Calculated properties

With r²SCAN, we obtain for an Al atom occupying a Fe lattice site (AlFe) (next to 8 Fe) in gupeiite (Fe3Si) (1 in every 24 substituted) an a of 5.631 Å, an average distance from the dopant site to its 8 nearest neighbors of 2.436 Å and a per-atom volume change ΔV/V0 of 0.395 %. Calculations on Al substituting for Cu (site 2 of 2) in BaCu3O4 (Cmmm) (1 in 12) with PBEsol yield an a of 5.471 Å, a unit-cell parameter b of 10.99 Å, a cell parameter along the c axis of 3.903 Å, an average distance from the dopant site to its 4 nearest neighbors of 1.810 Å and a per-atom volume change ΔV/V0 of -0.327 %. With r²SCAN, we obtain for B substituting for C (site 2 of 2) in 4H-SiC (P63mc) (1 in 16) an a of 3.086 Å, a cell parameter along the c axis of 10.16 Å, an average distance from the dopant site to its 4 nearest neighbors of 1.944 Å and a per-atom volume change ΔV/V0 of 1.421 %. With r²SCAN, we obtain for AlCu3Ti2 (P63/mmc) an a of 4.945 Å and a cell parameter along the c axis of 7.879 Å. With r²SCAN, we obtain for KCr5S8 (C2/m) (remark: not the ground state) an a of 18.00 Å, a unit-cell parameter b of 3.494 Å and a cell parameter along the c axis of 8.718 Å. When it is measured, a = 17.798, b = 3.447, c = 8.598 Å (diffraction, on the paper's own axes). With r²SCAN, we obtain for MgCdZn2Te4 (Pm) an a of 7.367 Å, a unit-cell parameter b of 4.452 Å, a cell parameter along the c axis of 7.683 Å and a conventional unit-cell parameter β of 90.02 deg. With r²SCAN, we obtain for Ga substituting for Co in Heusler FeCo2Ge (Fm-3m) (1 in 16) an a of 5.742 Å, an average distance from the dopant site to its 8 nearest neighbors of 2.557 Å and a per-atom volume change ΔV/V0 of 2.053 %. With r²SCAN, we obtain for Sn4TaTi (I4/mcm) an a of 6.934 Å and a cell parameter along the c axis of 11.26 Å. Calculations on an As atom occupying an O lattice site (AsO) (6-fold site) in Cd2CaCs2O4 (C2/m) (1 in every 12 substituted) with HSE06 yield an a of 14.85 Å, a unit-cell parameter b of 3.876 Å, a cell parameter along the c axis of 9.858 Å, a mean separation between the doped site and its nearest neighbour (NN) of 2.520 Å and a per-atom volume change ΔV/V0 of 10.74 %. With PBEsol, we obtain for CsHF2 (C2/m) an a of 7.956 Å, a unit-cell parameter b of 4.603 Å, a cell parameter along the c axis of 5.659 Å, a density ρ of 3.116 g/cm³, a mean distance to the closest neighbouring atom of 1.605 Å and a mean bond length at the Cs site for 6-fold coordination of 2.981 Å. Experimentally, CsHF2 (tetragonal, I4/mcm) has a density of 3.86 g/cm³ (298 K). With r²SCAN, we obtain for a Sn atom occupying a Cr lattice site (SnCr) in C40 CrSi2 (P6222) (1 in every 9 substituted) an a of 4.460 Å, a cell parameter along the c axis of 6.391 Å, an average distance from the dopant site to its 10 nearest neighbors of 2.668 Å and a per-atom volume change ΔV/V0 of 6.048 %. Calculations on a Ta atom occupying a Ni lattice site (TaNi) in Ni2B (I4/mcm) (1 in every 16 substituted) with r²SCAN yield an a of 5.005 Å, a cell parameter along the c axis of 4.258 Å, an average distance from the dopant site to its 15 nearest neighbors of 2.529 Å and a per-atom volume change ΔV/V0 of 4.207 %. With r²SCAN, we obtain for ScRbFr2F6 (Fm-3m) an a of 9.443 Å. Calculations on a F atom occupying an O lattice site (FO) in rutile GeO2 (P42/mnm) (doped with 25% fluorine) with r²SCAN yield an a of 4.718 Å, a cell parameter along the c axis of 2.936 Å and a per-atom volume change ΔV/V0 of 16.01 %. With r²SCAN, we obtain for Co substituting for Pt in Ca3Pt2Ga4 (C2/m) (1 in 6) an a of 10.87 Å, a unit-cell parameter b of 4.252 Å, a cell parameter along the c axis of 8.774 Å, an average distance from the dopant site to its 4 nearest neighbors of 2.355 Å and a per-atom volume change ΔV/V0 of -0.541 %. With r²SCAN, we obtain for Sn substituting for In (site 2 of 4) in In4NAs3 (P21) (1 in 16) an a of 7.149 Å, a unit-cell parameter b of 7.148 Å, a cell parameter along the c axis of 7.137 Å, an average distance from the dopant site to its 2 nearest neighbors of 2.433 Å and a per-atom volume change ΔV/V0 of 0.325 %. With r²SCAN, we obtain for Al4GaIr (Fddd) an a of 8.413 Å, a unit-cell parameter b of 8.437 Å and a cell parameter along the c axis of 11.81 Å. Calculations on a Ti atom occupying a Sc lattice site (TiSc) (12-fold site) in Pd4Sc5Si6 (C2/m) (1 in every 10 substituted) with r²SCAN yield an a of 13.72 Å, a unit-cell parameter b of 9.473 Å, a cell parameter along the c axis of 3.955 Å, an average distance from the dopant site to its 12 nearest neighbors of 2.863 Å and a per-atom volume change ΔV/V0 of -1.207 %. With PBEsol, we obtain for Si substituting for Ga in Sc5Ga2Te (Fmmm) (1 in 8) an a of 10.38 Å, a unit-cell parameter b of 10.32 Å, a cell parameter along the c axis of 12.30 Å, an average distance from the dopant site to its 9 nearest neighbors of 2.775 Å and a per-atom volume change ΔV/V0 of -0.512 %. Calculations on a Se atom occupying a Te lattice site (SeTe) (8-fold site) in Ni6SbTe2 (I4mm) (1 in every 8 substituted) with r²SCAN yield an a of 3.777 Å, a cell parameter along the c axis of 18.96 Å, an average distance from the dopant site to its 8 nearest neighbors of 2.544 Å and a per-atom volume change ΔV/V0 of -0.773 %. With r²SCAN, we obtain for ScTe (P63/mmc) an a of 4.130 Å and a cell parameter along the c axis of 13.77 Å. Experimentally, ScTe (P63/mmc) has a = 4.097, c = 13.602 Å (293 K, diffraction). Calculations on a Hg atom occupying a Ga lattice site (HgGa) (4-fold site) in Ga3Ir4TaCa2 (C222) (1 in every 9 substituted) with r²SCAN yield an a of 5.919 Å, a unit-cell parameter b of 5.918 Å, a cell parameter along the c axis of 10.78 Å, an average distance from the dopant site to its 4 nearest neighbors of 2.727 Å and a per-atom volume change ΔV/V0 of 1.097 %. With r²SCAN, we obtain for Cr substituting for Ti in AlB2-type TiB2 (P6/mmm) (25% Cr) an a of 3.012 Å, a cell parameter along the c axis of 3.187 Å, an average distance from the dopant site to its 12 nearest neighbors of 2.357 Å and a per-atom volume change ΔV/V0 of -1.976 %. Calculations on an Y atom occupying a Ca lattice site (YCa) in Ca2SrO3 (P-3m1) (1 in every 8 substituted) with r²SCAN yield an a of 3.471 Å, a cell parameter along the c axis of 8.570 Å, an average distance from the dopant site to its 6 nearest neighbors of 2.344 Å and a per-atom volume change ΔV/V0 of -0.549 %. Calculations on BiTi2Zr2Sb (I4mm) with r²SCAN yield an a of 4.014 Å, a cell parameter along the c axis of 15.79 Å, a density ρ of 7.948 g/cm³, a mean distance to the closest neighbouring atom of 2.886 Å and a minimum distance between any two atoms of 2.838 Å. Calculations on AuPt (P4/nmm) with PBEsol yield an a of 2.802 Å, a cell parameter along the c axis of 8.142 Å, a density ρ of 20.37 g/cm³, a mean distance to the closest neighbouring atom of 2.783 Å and a minimum distance between any two atoms of 2.765 Å. With r²SCAN, we obtain for a Ta atom occupying a Hf lattice site (TaHf) in Ni6HfSb (P4/mmm) (1 in every 4 substituted) an a of 3.694 Å, a cell parameter along the c axis of 7.336 Å, an average distance from the dopant site to its 12 nearest neighbors of 2.569 Å and a per-atom volume change ΔV/V0 of -0.520 %. Calculations on TaGdNaKO5 (P4/nmm) with PBEsol yield an a of 5.639 Å and a cell parameter along the c axis of 8.221 Å. Calculations on a S atom occupying an O lattice site (SO) (site 2 of 6) in LaCa4B3O10 (Cm) (doped with 3.33% sulfur) with HSE06 yield an a of 8.329 Å, a unit-cell parameter b of 15.94 Å, a cell parameter along the c axis of 3.668 Å, a mean separation between the doped site and its nearest neighbour (NN) of 1.825 Å and a per-atom volume change ΔV/V0 of 2.475 %. Calculations on a Sb atom occupying a W lattice site (SbW) in WMnN2 (P63/mmc) (1 in every 8 substituted) with PBEsol yield an a of 2.849 Å, a cell parameter along the c axis of 10.65 Å, an average distance from the dopant site to its 6 nearest neighbors of 2.318 Å and a per-atom volume change ΔV/V0 of 2.097 %. Calculations on Ag5Se (P-62m) with r²SCAN yield an a of 5.118 Å and a cell parameter along the c axis of 4.779 Å. Calculations on Al substituting for B (6-fold site) in Nb7Ru6B8 (P6/m) (1 in 16) with r²SCAN yield an a of 9.567 Å, a cell parameter along the c axis of 3.158 Å, an average distance from the dopant site to its 6 nearest neighbors of 2.390 Å and a per-atom volume change ΔV/V0 of 1.937 %.